First-principles data

We ran r2SCAN on ordered Hg0.8Mg0.2Se0.2Te0.8 (I-4, No. 82) and found that its density is 6.932 g/cm³, its mean distance to the nearest neighbour is 2.745 Å, its lattice constant a is 10.24 Å, its lattice constant c is 6.475 Å and its mean distance from the Mg site to its 4 nearest neighbours is 2.788 Å. We ran PBE+D3(BJ) on GePtS2Se2 (P3m1, No. 156) (under biaxial strain of -3% in the (0001) plane) and found that its volume is 19.8 Å³ per atom. We ran PBEsol on ordered Hf0.5Zr0.5O2 (P-4m2, No. 115) (under biaxial strain of +0.8% in the (001) plane) and found that its strain normal to the (001) plane is -0.321 %. We ran LDA on VCoSi (F-43m, No. 216) and found that its calculated band gap is 0.50 eV. When Cs3CuS (P6_3/mmc, No. 194) is calculated with SevenNet-l3i5 (machine-learned potential) (remark: doubtful: it relaxed to a cell whose proportions differ from the given one's by over 8%), the formation energy is -0.23 eV per atom. When ordered Ta0.25Nb0.75As0.25P0.75 (Pmm2, No. 25) (ε_[100] = +1.5%, uniaxial) is calculated with AM05 (remark: doubtful), the density of states within about 0.2 eV of the Fermi level is 0.116 states/eV per atom. When ZrTiS4 (P-3m1) (+3% biaxial strain in the (0001) plane, other dimensions held) is calculated with GW (G0W0 from PBE), the calculated smallest direct gap is 1.256 eV. We ran PBE on Hf2TaNbC4 (Imma) (Imma order with 46% unlike pairs) and found that its formation energy is -0.86 eV per atom. When ordered Sn0.25Si0.75O2 (C2, No. 5) is calculated with PBEsol, the static dielectric constant is 4.8. When HfVRe (Imma, No. 74) is calculated with PET-MAD-S 1.6 (machine-learned potential), the lowest optical phonon at the zone centre (negative if imaginary) is 117.1 cm⁻¹. We ran PBEsol on HfZr2SiO8 (Pmmm, No. 47) and found that its hole mass (harmonic mean over directions) is 2.444 m_e. When BeCd2HgSe4 (Pm, No. 6) is calculated with PBE, the mean electron effective mass is 0.07 electron masses. We ran SevenNet-l3i5 (machine-learned potential) on Th3Pb2 (P4/mbm, No. 127) and found that its formation energy is -0.27 eV per atom. When HfZrRuN3 (P2_1/m, No. 11) is calculated with PBE, the formation energy is -1.06 eV per atom. We ran RPBE on PdNiGe2 (Pmc2_1, No. 26) (remark: doubtful: it includes the strain energy of another functional's geometry) and found that its formation energy is -0.19 eV per atom. We ran PBEsol on PtPdNi2Si2 (P3m1) (remark: doubtful: it includes the strain energy of another functional's geometry) and found that its formation energy is -0.51 eV per atom. When ordered PbCd2Se1.5Te1.5 (P3m1, No. 156) is calculated with PET-OMAD-S (machine-learned potential), the volume is 34.4 Å³ per atom. When WSe3 (P4/ncc, No. 130) (under biaxial strain of -1% in the (001) plane) is calculated with PBE+D3(BJ), the lattice constant a is 6.140 Å, the lattice constant c is 11.79 Å, the density is 6.289 g/cm³, the mean distance to the nearest neighbour is 2.349 Å, the shortest distance from W to its first shell of neighbours is 2.251 Å and the longest distance from W to its first shell of neighbours is 2.447 Å. In the lab, GaPO4 (P3121) shows a volume of 12.60 Å³/atom (173 K, diffraction). We ran PBE on GaPO4 (Pmc21) and found that its volume is 9.7 Å³ per atom. We ran optB88-vdW on Ca2BiTaO6 (I4/m, No. 87) and found that its mean electron effective mass is 0.61 electron masses. When ordered Ga0.5Al0.5As (Cm, No. 8) is calculated with PBEsol, the mean distance from the As site to its 4 nearest neighbours is 2.456 Å. In experiments on InSb (P63mc), a = 4.571, c = 7.522 Å (nanostructure, X-ray diffraction). In experiments on unstrained InSb (zincblende, F-43m), the density is 5.74 g/cm³ (solid at the melting point). We ran PBE on wurtzite InSb (under biaxial strain of +3.6% in the (11-20) plane) and found that its lattice constant c is 7.946 Å, its density is 5.179 g/cm³, its mean distance to the nearest neighbour is 2.889 Å, its shortest distance from Sb to its first shell of neighbours is 2.889 Å, its longest distance from Sb to its first shell of neighbours is 2.946 Å and its strain normal to the (11-20) plane is -2.072 %. Experiment gives unstrained ZrO2 (cubic, Fm-3m) a refractive index of 2.18 (at 589 nm, cubic zirconia). Experiment gives unstrained ZrO2 (phase not stated) an electronic permittivity of 4.8 (from refractive index squared). When rutile-type ZrO2 (under biaxial strain of +2.4% in the (100) plane) is calculated with PBE, the lowest optical phonon at the zone centre (negative if imaginary) is 104.7 cm⁻¹, the mean electronic relative permittivity is 5.161 and the long-wavelength refractive index (mean over directions) is 2.272. When W2MoSi6 (C222) (+2.4% biaxial strain in the (100) plane, other dimensions held) is calculated with PET-OMAD-S (machine-learned potential), the lowest optical phonon at the zone centre (negative if imaginary) is 130.5 cm⁻¹. When Ca2Ni7B3 (P6/mmm, No. 191) is calculated with PBE, the largest spin moment on one atom is 0.000 μB. We ran LDA on ordered Ba0.5Sr0.5O (Imma, No. 74) (ordered P-1 structure) and found that its formation energy is -2.92 eV per atom. When MnFeTi4O8 (F-43m, No. 216) (under biaxial strain of +1% in the (001) plane) is calculated with SevenNet-0 (machine-learned potential), the volume is 11.4 Å³ per atom. We ran PBEsol on Co3Pd4Ni3 (Cm, No. 8) (ε_[100] = -2.4%, uniaxial) and found that its density of states within about 0.2 eV of the Fermi level is 1.171 states/eV per atom, its spin polarisation near the Fermi level is -74.48 %, its largest spin moment on one atom is 1.926 μB, its energy relative to the unstrained cell is 2.472 meV/atom and its uniaxial stress, positive in tension is -2.622 GPa. When ordered Pb3Hg0.5Zn0.5S4 (P2/m, No. 10) is calculated with SevenNet-l3i5 (machine-learned potential), the bulk modulus is 29 GPa. In experiments on AgGaTe2 (I-42d), the volume is 29.51 Å³/atom (diffraction). We ran PBE+D3 on chalcopyrite AgGaTe2 and found that its volume is 30.9 Å³ per atom. We ran PBE+D3(BJ) on CdCl2 (R-3m, No. 166) (shear strain of +3% between the [0001] and [1-100] directions) and found that its mean distance to the nearest neighbour is 2.650 Å, its shortest distance from Cd to its first shell of neighbours is 2.650 Å and its longest distance from Cd to its first shell of neighbours is 2.657 Å. We ran PBEsol on RuCoAl2 (Fm-3m, No. 225) (remark: doubtful) and found that its density of states within about 0.2 eV of the Fermi level is 0.537 states/eV per atom.